Calculated properties

formula, symmetry, functional, calculated band gap [eV], experiment
Tl₂SiSe₃, "P1̄, #2", HSE06, 2.0, Tl2SiSe3 (phase not stated): band gap = 2.1 eV
LiZnF₃, "Pnma, #62", PBEsol, 4.0, -
ScGa3N4, Pm-3m, HSE06, 1.3, -
Cs2WO2F4, Cm, HSE06+D3, 6.0, -
KSb(BF₄)F₃, "Pmn2₁, #31", PBE, 5.6, -
cadmium indium selenide (CdIn₂Se₄), "P4̄2m, #111", HSE06, 1.8, band gap = 1.55 eV (photocurrent spectral response in a photoelectrochemical cell)
RbAuCO₃, "Fmmm, #69", HSE06+D3, 2.3, -
chalcopyrite CdGeP2, I-42d, HSE06, 1.8, band gap = 1.8 eV